DFT results

CrRuN2 (P3m1, trigonal) was studied in PET-OMat-S (machine-learned potential), where its shear modulus (Hill average) equals 33.43 GPa, its Young's modulus (Hill average) equals 95.20 GPa, its elastic constant C11 equals 231.2 GPa, its elastic constant C12 equals 183.0 GPa, its elastic constant C13 equals 179.5 GPa and its elastic constant C33 equals 378.2 GPa. In the lab, unstrained ZrBaO3 (cubic perovskite, Pm-3m) shows a band gap of 5.33 eV. cubic ZrBaO3 (Pm-3m, cubic) (+2.4% biaxial (110) strain at constant perpendicular cell length) was studied in HSE06@PBE, where its computed band gap equals 4.75 eV. Al8Cu2PtRu (C222, orthorhombic) ((001) plane strained biaxially by -1.5%) was studied in DFT-PBE, where its density of states within about 0.4 eV of the Fermi level equals 0.415 states/eV per atom. When unstrained TiZrBa2O6 (alloy, Pm-3m) is measured, the band gap is 3.3 eV (diffuse reflectance). TiZrBa2O6 (P4/mmm, tetragonal) (+1% axial strain in the [001] direction) was studied in r2SCAN+rVV10, where its computed band gap equals 2.24 eV. Within revPBE, BiFeO3 (Pm-3m) (remark: doubtful: it includes the strain energy of another functional's geometry) is found to have an energy relative to the C2/m structure of 79.36 meV/atom. Within B3LYP, Hf3S4Se2 (P-3m1, trigonal) (P-3m1 chemical order, 17% hetero-pairs) (remark: doubtful: it includes the strain energy of another functional's geometry) is found to have an energy relative to the P-3m1 order with 33% unlike pairs of 3.406 meV/atom. In the lab, MoSe2 (monolayer, P63/mmc) shows a highest zone-centre phonon of 355.1 cm⁻¹ (monolayer, 4 K, near-resonant Raman). Within PBE+D3(BJ), 3R-MoSe2 (R3m, rhombohedral) (remark: without LO-TO splitting) is found to have a highest zone-center phonon frequency of 346 cm-1. rock salt ZrN (+1.5% axial strain along [001] at fixed cross-section) was studied in MACE-MPA-0 (machine-learned potential), where its lowest optical phonon at the zone centre (negative if imaginary) equals 385.4 cm⁻¹. InGaAlSb3 (Cc) was studied in DFT-r2SCAN, where its volume equals 31.0 Å³/atom. Within DFT-PBE, Mn4Cr11Ge5 (R-3m, rhombohedral) is found to have a volume of 12.5 Å³/atom. Measurements on Zn (P63/mmc) at ambient pressure find a volume of 15.21 Å³/atom (diffraction). hexagonal close-packed Zn (under an applied pressure of 8 GPa) was studied in PET-OMAD-S (machine-learned potential) (remark: doubtful: it relaxed to a cell whose proportions differ from the given one's by over 8%), where its volume equals 12.9 Å³/atom. Within SevenNet-0 (machine-learned potential), MnVO4 (Cmmm, orthorhombic) is found to have a lowest optical phonon at the zone centre (negative if imaginary) of -200.1 cm⁻¹. In4Se3S (P3m1, trigonal) was studied in DFT (LDA), where its lowest optical phonon at the zone centre (negative if imaginary) equals 17.47 cm⁻¹. ZnPtZr4 (C2/m, monoclinic) ((001) plane strained biaxially by +1%) was studied in MACE-MPA-0 (machine-learned potential), where its energy relative to the unstrained cell equals 2.203 meV/atom and its mean in-plane stress, positive in tension equals 1.714 GPa. Within DFT-PBEsol, SnZnN2 (R-3m, rhombohedral) (lattice parameters set to ZnGeN2 values) is found to have an elastic constant C33 of 560.5 GPa, an elastic constant C44 of 122.1 GPa, a Poisson's ratio (Hill average) of 0.316, a longitudinal speed of sound in a polycrystal of 7.878 km/s, a transverse speed of sound in a polycrystal of 4.088 km/s and an elastic Debye temperature of 643.0 K. Within DFT-PBEsol, Ag2BaO2 (P-3m1, trigonal) is found to have a formation energy of -0.94 eV/atom. Within rVV10, a 2D sheet of SnAs2Se2Te2 (lattice parameters set to SnSb2Se2Te2 values) (remark: doubtful) is found to have a density of states within about 0.2 eV of the Fermi level of 0.105 states/eV per atom. Within DFT-PBEsol, ZrGeO4 (P4/nbm, tetragonal) is found to have a lowest optical phonon at the zone centre (negative if imaginary) of 140.2 cm⁻¹, a mean electronic relative permittivity of 5.100, a long-wavelength refractive index (mean over directions) of 2.258 and a birefringence (extraordinary less ordinary index) of 0.007. Within DFT-r2SCAN, Fe2Ge3 (P-4c2, tetragonal) (lattice parameters set to Ru2Ge3 values) is found to have a net magnetic moment of 0.73 μB/atom. NbInC2 (P6_3mc, hexagonal) (+2.4% biaxial (11-20) strain at constant perpendicular cell length) was studied in DFT-PBEsol, where its mean distance to the nearest neighbour equals 2.072 Å, its shortest distance from C to its first shell of neighbours equals 1.961 Å and its longest distance from C to its first shell of neighbours equals 2.403 Å. Within DFT-PBE, Sn6Ir7Cr4 (Im-3m, cubic) is found to have a lattice constant a of 8.465 Å. Within PBE+D3(BJ), BiSnF (P3m1, trigonal) is found to have a density of states within about 0.2 eV of the Fermi level of 0.535 states/eV per atom. Sc3InN4 (P4/mmm, tetragonal) was studied in DFT-PBE, where its computed smallest direct gap equals 0.349 eV. Within PET-OMat-S (machine-learned potential), TaTiBa2O6 (P4/mmm, tetragonal) (+1.6% axial strain in the [001] direction) is found to have a volume of 13.8 Å³/atom.